Q: What does LDA give for Cd4CuGaO6 (P2/m)?
A: The cell volume per atom is 11.5 Å^3/atom.

Task: estimate the PET-OMAD-S (machine-learned potential) result for SiC (R-3m).
Answer: cell volume per atom 10.9 Å^3/atom
Experimentally, SiC (R3m) has a volume of 10.33 Å³/atom (diffraction).

Task: estimate the MACE-MPA-0 (machine-learned potential) result for Mn6InGaC2 (P4/mmm).
Answer: cell volume per atom 12.1 Å^3/atom

Q: What does PET-OMAD-S (machine-learned potential) give for HfZrCN (P3m1)?
A: The cell volume per atom is 12.0 Å^3/atom.

Q: What does PET-MAD-S 1.6 (machine-learned potential) give for Ga2AlSb3 (Imm2)?
A: The cell volume per atom is 29.1 Å^3/atom.

Task: estimate the SevenNet-0 (machine-learned potential) result for KBe2BO3F2 (R32) (C2 starting geometry).
Answer: cell volume per atom 12.3 Å^3/atom
As measured, it has a volume of 11.78 Å³/atom (diffraction).

Q: What does RPBE give for V (Im-3m) (at 6 GPa)?
A: The cell volume per atom is 13.5 Å^3/atom.
Measurements on V (Im-3m) at ambient pressure find a volume of 13.72 Å³/atom (diffraction).

Q: What does MACE-MPA-0 (machine-learned potential) give for wurtzite MgSe (P63mc) (+1.5% biaxial strain in the (11-20) plane)?
A: The cell volume per atom is 27.6 Å^3/atom.

Task: estimate the CHGNet 0.3.0 (machine-learned potential) result for Au2CuInSn (P3m1) (-3% biaxial strain in the (11-20) plane).
Answer: cell volume per atom 21.2 Å^3/atom

Q: What does PET-OMAD-S (machine-learned potential) give for SnGeSi4N8 (Pm) ((001) biaxial strain, ε = +0.8%)?
A: The cell volume per atom is 11.8 Å^3/atom.

Q: What does PET-OMat-S (machine-learned potential) give for luzonite-type In3GaAs4 (P-43m) ((001) biaxial strain, ε = -1.5%)?
A: The cell volume per atom is 27.7 Å^3/atom.

Q: What does PBE give for face-centered cubic palladium?
A: The cell volume per atom is 15.3 Å^3/atom.
In experiments on Pd (Fm-3m), the volume is 14.71 Å³/atom (diffraction).

Q: What does r2SCAN give for cubic germanium(II) selenide?
A: The cell volume per atom is 22.2 Å^3/atom.
As measured, GeSe (Pnma) has a volume of 22.57 Å³/atom (diffraction).

Task: estimate the PBE result for Cd2AsI (R3m).
Answer: cell volume per atom 36.5 Å^3/atom

Task: estimate the SevenNet-l3i5 (machine-learned potential) result for IrCo3 (Cmmm) (+3% biaxial strain in the (001) plane).
Answer: cell volume per atom 12.2 Å^3/atom

Q: What does PET-OMat-S (machine-learned potential) give for Pb2SbVO6 (Pmm2)?
A: The cell volume per atom is 13.5 Å^3/atom.

Q: What does PBE give for GaB2P3 (Cmc21) ((100) biaxial strain, ε = -1.2%)?
A: The cell volume per atom is 14.1 Å^3/atom.

Task: estimate the LDA result for matlockite-type BaFCl (P4/nmm).
Answer: cell volume per atom 21.7 Å^3/atom
Experimentally, BaFCl (P4/nmm) has a volume of 23.25 Å³/atom (diffraction).

Task: estimate the r2SCAN result for SnGe3 (P-4m2) (-1% biaxial strain in the (110) plane).
Answer: cell volume per atom 25.5 Å^3/atom

Q: What does PET-OMat-S+D3(BJ) (machine-learned potential) give for Cu3SbS3 (R3c)?
A: The cell volume per atom is 17.2 Å^3/atom.
Experiment gives Cu3SbS3 (I-43m) a volume of 19.51 Å³/atom (diffraction).

Task: estimate the SevenNet-l3i5 (machine-learned potential) result for beta-cristobalite silicon(IV) oxide (I-42d).
Answer: cell volume per atom 15.7 Å^3/atom
Measurements on SiO2 (P3121) find a volume of 12.56 Å³/atom (diffraction).

Q: What does r2SCAN give for W6Mo (Fmmm)?
A: The cell volume per atom is 15.7 Å^3/atom.

Q: What does PBEsol give for R8 elemental silicon (R-3)?
A: The cell volume per atom is 17.8 Å^3/atom.
In experiments on Si (Fd-3m), the volume is 20.02 Å³/atom (298 K, diffraction).

Q: What does PBEsol give for SnSi5C2Ge4 (Pm) ((001) biaxial strain, ε = -1.5%)?
A: The cell volume per atom is 17.3 Å^3/atom.